Formula; Space group; Functional; Remark; Result; experiment
YTiNbIr2; I-4m2; PET-OMat-S (machine-learned potential); -; "elastic stiffness c44 36.98 GPa; Poisson's ratio (Hill) 0.373; longitudinal sound velocity vl (polycrystalline) 4.535 km/s; speed of sound (shear waves, polycrystal) 2.041 km/s; θD from elastic constants 252.1 K"; -
chalcopyrite silver indium sulfide; I-42d; DFT-PBEsol; -; "elastic stiffness c44 23.23 GPa; highest Γ-point phonon frequency of the simulation cell 311.7 cm^-1; Poisson's ratio (Hill) 0.381; longitudinal sound velocity vl (polycrystalline) 4.125 km/s; speed of sound (shear waves, polycrystal) 1.808 km/s; θD from elastic constants 211.2 K"; Debye temperature 201 K (chalcopyrite)
tetragonal InGaAlBSb4; I-4; PET-OMAD-S (machine-learned potential); -; "elastic stiffness c44 37.23 GPa; Poisson's ratio (Hill) 0.273; Vickers hardness (empirical model) 4.600 GPa; longitudinal sound velocity vl (polycrystalline) 4.217 km/s; speed of sound (shear waves, polycrystal) 2.357 km/s; θD from elastic constants 260.9 K"; -
tetragonal ZrPd8; I4/mmm; EAM (force field); -; "elastic stiffness c44 53.50 GPa; highest Γ-point phonon frequency of the simulation cell 210.6 cm^-1; Poisson's ratio (Hill) 0.395; longitudinal sound velocity vl (polycrystalline) 4.236 km/s; speed of sound (shear waves, polycrystal) 1.767 km/s; θD from elastic constants 237.5 K"; -
tetragonal In5P2AsSb2; I-4m2; GAM; -; "elastic stiffness c44 31.27 GPa; Poisson's ratio (Hill) 0.245; Vickers hardness (empirical model) 3.740 GPa; longitudinal sound velocity vl (polycrystalline) 3.834 km/s; speed of sound (shear waves, polycrystal) 2.228 km/s; θD from elastic constants 232.4 K"; -
tetragonal CdPbN2; I-42d; PET-MAD-S 1.6 (machine-learned potential); -; "elastic stiffness c44 59.49 GPa; Poisson's ratio (Hill) 0.341; longitudinal sound velocity vl (polycrystalline) 4.249 km/s; speed of sound (shear waves, polycrystal) 2.087 km/s; θD from elastic constants 270.9 K"; -
CuAu-type copper indium diselenide; -; DFT-PBEsol; -; "elastic stiffness c44 31.11 GPa; Poisson's ratio (Hill) 0.343; longitudinal sound velocity vl (polycrystalline) 4.016 km/s; speed of sound (shear waves, polycrystal) 1.966 km/s; θD from elastic constants 227.4 K"; "CuInSe2 (I-42d): Poisson's ratio 0.35 (polycrystal, 295 K, from pulse-echo speeds of sound), transverse speed of sound 1.982 km/s (polycrystal, 295 K, ultrasonic pulse-echo); CuInSe2 (chalcopyrite, I-42d): Debye temperature 218 K; CuInSe2 (diamond-like, I-42d): longitudinal speed of sound 3.77 km/s (literature experiment)"
tetragonal ordered Ta0.5Nb0.5Ru3; P4/mmm; PET-OMAD-S (machine-learned potential); -; "elastic stiffness c44 160.8 GPa; Poisson's ratio (Hill) 0.311; longitudinal sound velocity vl (polycrystalline) 5.872 km/s; speed of sound (shear waves, polycrystal) 3.075 km/s; θD from elastic constants 422.2 K"; -
trigonal GaB2NP2; P3m1; PET-MAD-S 1.6 (machine-learned potential); -; "elastic stiffness c44 105.1 GPa; Poisson's ratio (Hill) 0.185; Vickers hardness (empirical model) 19.68 GPa; longitudinal sound velocity vl (polycrystalline) 9.245 km/s; speed of sound (shear waves, polycrystal) 5.745 km/s; θD from elastic constants 829.8 K"; -
trigonal PbSn2Se3; P-3m1; PET-OMAD-S (machine-learned potential); -; "elastic stiffness c44 42.56 GPa; Poisson's ratio (Hill) 0.298; longitudinal sound velocity vl (polycrystalline) 3.340 km/s; speed of sound (shear waves, polycrystal) 1.790 km/s; θD from elastic constants 198.4 K"; -
PdNiIn2; Fm-3m; DFT-r2SCAN; -; "elastic stiffness c44 57.47 GPa; Poisson's ratio (Hill) 0.382; longitudinal sound velocity vl (polycrystalline) 4.259 km/s; speed of sound (shear waves, polycrystal) 1.863 km/s; θD from elastic constants 246.3 K"; -
hexagonal Zr2CdZn6; P6/mmm; PET-OMAD-S (machine-learned potential); -; "elastic stiffness c44 46.22 GPa; Poisson's ratio (Hill) 0.305; longitudinal sound velocity vl (polycrystalline) 4.278 km/s; speed of sound (shear waves, polycrystal) 2.265 km/s; θD from elastic constants 296.4 K"; -
trigonal ZnHg2SeTe2; P3m1; DFT (LDA); -; "elastic stiffness c44 15.54 GPa; Poisson's ratio (Hill) 0.349; longitudinal sound velocity vl (polycrystalline) 3.174 km/s; speed of sound (shear waves, polycrystal) 1.528 km/s; θD from elastic constants 165.0 K"; -
tetragonal beryllium selenate; I-4; MACE-MPA-0 (machine-learned potential); -; "elastic stiffness c44 34.57 GPa; Poisson's ratio (Hill) 0.165; longitudinal sound velocity vl (polycrystalline) 4.837 km/s; speed of sound (shear waves, polycrystal) 3.064 km/s; θD from elastic constants 420.1 K"; -
hexagonal ScInTe2; P63/mmc; MACE-MPA-0 (machine-learned potential); -; "elastic stiffness c44 20.14 GPa; Poisson's ratio (Hill) 0.223; longitudinal sound velocity vl (polycrystalline) 3.117 km/s; speed of sound (shear waves, polycrystal) 1.860 km/s; θD from elastic constants 194.8 K"; -
rhombohedral CdInGaSiO6; R3; MACE-MPA-0 (machine-learned potential); -; "elastic stiffness c44 54.72 GPa; highest Γ-point phonon frequency of the simulation cell 686.4 cm^-1; energy of mixing ΔE_mix (reference states: CdIn2SiO6 and CdGa2SiO6, both in space group R3) -19.11 meV/atom; Poisson's ratio (Hill) 0.323; longitudinal sound velocity vl (polycrystalline) 6.434 km/s; speed of sound (shear waves, polycrystal) 3.289 km/s"; -
rhombohedral WTa2VC3; R3m; SevenNet-0 (machine-learned potential); -; "elastic stiffness c44 86.25 GPa; Poisson's ratio (Hill) 0.350; longitudinal sound velocity vl (polycrystalline) 4.934 km/s; speed of sound (shear waves, polycrystal) 2.367 km/s; θD from elastic constants 349.1 K"; -
Ba2VO4; I4/mmm; HSE03; -; "elastic stiffness c44 37.40 GPa; largest atomic spin magnetic moment 0.843 μ_B; Poisson's ratio (Hill) 0.273; longitudinal sound velocity vl (polycrystalline) 5.251 km/s; speed of sound (shear waves, polycrystal) 2.936 km/s; θD from elastic constants 394.0 K"; -
half-Heusler TiPdGe; -; DFT-PBEsol; -; "elastic stiffness c44 76.92 GPa; Poisson's ratio (Hill) 0.337; longitudinal sound velocity vl (polycrystalline) 5.484 km/s; speed of sound (shear waves, polycrystal) 2.719 km/s; θD from elastic constants 353.5 K"; -
hexagonal InZrAg; P63/mmc; PET-MAD-S 1.6 (machine-learned potential); -; "elastic stiffness c44 41.25 GPa; Poisson's ratio (Hill) 0.291; longitudinal sound velocity vl (polycrystalline) 4.229 km/s; speed of sound (shear waves, polycrystal) 2.294 km/s; θD from elastic constants 279.5 K"; -
tetragonal InGaAlBAs4; I-4; PET-OMAD-S (machine-learned potential); -; "elastic stiffness c44 50.37 GPa; Poisson's ratio (Hill) 0.276; Vickers hardness (empirical model) 5.901 GPa; longitudinal sound velocity vl (polycrystalline) 4.985 km/s; speed of sound (shear waves, polycrystal) 2.772 km/s; θD from elastic constants 331.5 K"; -
Ni3Pd; I4/mmm; MACE-MPA-0 (machine-learned potential); -; "elastic stiffness c44 113.0 GPa; Poisson's ratio (Hill) 0.312; longitudinal sound velocity vl (polycrystalline) 5.605 km/s; speed of sound (shear waves, polycrystal) 2.927 km/s; θD from elastic constants 424.6 K"; -
hexagonal YPtGe; P63mc; MACE-MPA-0 (machine-learned potential); -; "elastic stiffness c44 50.33 GPa; Poisson's ratio (Hill) 0.328; longitudinal sound velocity vl (polycrystalline) 4.099 km/s; speed of sound (shear waves, polycrystal) 2.072 km/s; θD from elastic constants 254.2 K"; -
cubic CaPdBi; F-43m; DFT-PBEsol; -; "elastic stiffness c44 20.71 GPa; Poisson's ratio (Hill) 0.328; longitudinal sound velocity vl (polycrystalline) 3.547 km/s; speed of sound (shear waves, polycrystal) 1.795 km/s; θD from elastic constants 204.9 K"; -
hexagonal Ta2Ti2VN5; P-6m2; PET-OMat-S (machine-learned potential); -; "elastic stiffness c44 159.6 GPa; Poisson's ratio (Hill) 0.224; longitudinal sound velocity vl (polycrystalline) 7.656 km/s; speed of sound (shear waves, polycrystal) 4.567 km/s; θD from elastic constants 697.0 K"; -
tetragonal ordered Sn0.25Ge0.75Te2; P-4; PET-MAD-S 1.6 (machine-learned potential); doubtful: it relaxed to a cell whose proportions differ from the given one's by over 8%; "elastic stiffness c44 17.75 GPa; Poisson's ratio (Hill) 0.229; longitudinal sound velocity vl (polycrystalline) 2.349 km/s; speed of sound (shear waves, polycrystal) 1.393 km/s; θD from elastic constants 138.9 K"; -
tetragonal Pd2AuAl; P4/mmm; PET-OMAD-S (machine-learned potential); -; "elastic stiffness c44 72.50 GPa; Poisson's ratio (Hill) 0.373; longitudinal sound velocity vl (polycrystalline) 4.335 km/s; speed of sound (shear waves, polycrystal) 1.950 km/s; θD from elastic constants 266.8 K"; -
cubic MgHfIrAl; F-43m; DFT-HSE06; -; "elastic stiffness c44 118.8 GPa; Poisson's ratio (Hill) 0.298; longitudinal sound velocity vl (polycrystalline) 4.910 km/s; speed of sound (shear waves, polycrystal) 2.633 km/s; θD from elastic constants 346.4 K"; -
rhombohedral Ta2GaB; R3m; PET-OMAD-S (machine-learned potential); -; "elastic stiffness c44 118.7 GPa; Poisson's ratio (Hill) 0.270; longitudinal sound velocity vl (polycrystalline) 4.850 km/s; speed of sound (shear waves, polycrystal) 2.723 km/s; θD from elastic constants 368.1 K"; -
tetragonal Ti4RuAg; P4/mmm; PET-OMat-S (machine-learned potential); -; "elastic stiffness c44 71.35 GPa; Poisson's ratio (Hill) 0.292; longitudinal sound velocity vl (polycrystalline) 5.551 km/s; speed of sound (shear waves, polycrystal) 3.008 km/s; θD from elastic constants 392.9 K"; -
tetragonal InBAl2Sb4; I-4; PET-OMat-S (machine-learned potential); -; "elastic stiffness c44 36.88 GPa; Poisson's ratio (Hill) 0.269; Vickers hardness (empirical model) 4.409 GPa; longitudinal sound velocity vl (polycrystalline) 4.344 km/s; speed of sound (shear waves, polycrystal) 2.441 km/s; θD from elastic constants 265.6 K"; -
cubic MgTiAuZn; F-43m; DFT (LDA); -; "elastic stiffness c44 95.79 GPa; Poisson's ratio (Hill) 0.316; longitudinal sound velocity vl (polycrystalline) 4.769 km/s; speed of sound (shear waves, polycrystal) 2.471 km/s; θD from elastic constants 329.9 K"; -